{"formula": "Te", "sg": "Pm-3m", "xc": "vdW-DF-cx", "mean atomic volume [Å³/atom]": 32.7, "lab value": "Te (P3121): volume = 34.00 Å³/atom (diffraction)"}